monoclinic Sc₄Te₃S₄ (#12) was studied in PET-OMat-S (machine-learned potential) (remark: without LO-TO splitting), where its highest Γ-point phonon frequency equals 319 1/cm.

Within MACE-MPA-0 (machine-learned potential), monoclinic Sc₆GeC (#10) (remark: without LO-TO splitting) is found to have a highest Γ-point phonon frequency of 419 1/cm.

Within HSE06+D3(BJ), triclinic N (elemental nitrogen) (#2) is found to have a calculated smallest direct gap of 9.217 eV and a reciprocal of the direction-averaged inverse hole effective mass of 4.895 m_0. In experiments on N2 (Pa-3), the optical gap is 8.5 eV (film, 6 K, VUV absorption).

Within vdW-DF-cx, CoCu3Al4 (P4/mmm) (remark: doubtful: it includes the strain energy of another functional's geometry) is found to have a heat of formation of -0.3 eV/atom.